Simulation summary

1. D1a WNi4: MACE-MPA-0 (machine-learned potential) cell volume per atom 11.8 Å³ per atom [experiment: volume 11.67 Å³/atom (diffraction)]
2. Ag2ScAlO4 (space group P-3m1): SevenNet-0 (machine-learned potential) cell volume per atom 12.8 Å³ per atom
3. Ba2SbNbO6 (space group Amm2): MACE-MPA-0 (machine-learned potential) (remark: doubtful: it relaxed to a cell whose proportions differ from the given one's by over 8%) cell volume per atom 16.0 Å³ per atom
4. ordered Cs0.5K0.5Au (space group P4/mmm): PBE cell volume per atom 36.6 Å³ per atom
5. MnAlO3 (space group P-1): PBE cell volume per atom 9.7 Å³ per atom
6. Tb3VPdC (space group P21): PBE cell volume per atom 20.9 Å³ per atom
7. ilmenite-type MnSnO3 (space group R-3): CHGNet 0.3.0 (machine-learned potential) cell volume per atom 12.6 Å³ per atom [experiment: volume 12.02 Å³/atom (diffraction)]
8. Hf3WO8 (space group Cmmm), -1.5% biaxial strain in the (001) plane: PET-MAD-S 1.6 (machine-learned potential) cell volume per atom 12.1 Å³ per atom
9. TlCu6VO8 (space group Imm2): PBE+U cell volume per atom 12.8 Å³ per atom
10. Pb3Sn2CdS6 (space group P4mm), at 0.5 GPa: LDA cell volume per atom 23.1 Å³ per atom
11. InAl2PAs2 (space group I-4m2): GFN1-xTB (tight binding) cell volume per atom 23.3 Å³ per atom
12. B2 AuZn, -2% biaxial strain in the (001) plane: PBE cell volume per atom 16.2 Å³ per atom [experiment: unstrained AuZn (Pm-3m): volume 15.48 Å³/atom (diffraction)]
13. stannite-type Cu2ZnGeTe4, +0.5% biaxial strain in the (001) plane: CHGNet 0.3.0 (machine-learned potential) cell volume per atom 28.1 Å³ per atom
14. columbite-type tin dioxide: PBE cell volume per atom 12.6 Å³ per atom [experiment: SnO2 (P42/mnm): volume 11.92 Å³/atom (diffraction)]
15. CsPt2Se3 (space group R-3m), at 2 GPa: PET-MAD-S 1.6 (machine-learned potential) cell volume per atom 26.8 Å³ per atom
16. Pb3HfTi2O9 (space group Cmmm): PBEsol cell volume per atom 12.7 Å³ per atom
17. Al2NP (space group P-4m2), +2.4% biaxial strain in the (110) plane: PET-OMAD-S (machine-learned potential) cell volume per atom 15.1 Å³ per atom
18. SiC (space group P3m1), -1.2% biaxial strain in the (10-10) plane: EDIP (force field) cell volume per atom 10.2 Å³ per atom [experiment: unstrained SiC (R3m): volume 10.33 Å³/atom (diffraction)]
19. FeMnB2 (space group I-4m2): MACE-MPA-0 (machine-learned potential) cell volume per atom 7.7 Å³ per atom
20. lead titanate (space group I4/mcm), at 8 GPa: PBE cell volume per atom 12.0 Å³ per atom [experiment: PbTiO3 (P4mm) at ambient pressure: volume 12.67 Å³/atom (158 K, diffraction)]
21. GeSi2C3 (space group Cm): PET-OMat-S (machine-learned potential) cell volume per atom 13.3 Å³ per atom
22. zirconium ditelluride (space group P-3m1), +1.5% biaxial strain in the (0001) plane: LDA cell volume per atom 28.3 Å³ per atom
23. NbZr3O8 (space group I4/mmm), at 6 GPa: PBE cell volume per atom 10.7 Å³ per atom
24. TaWCr2P4 (space group Amm2), at 3 GPa: rev-vdW-DF2 cell volume per atom 13.6 Å³ per atom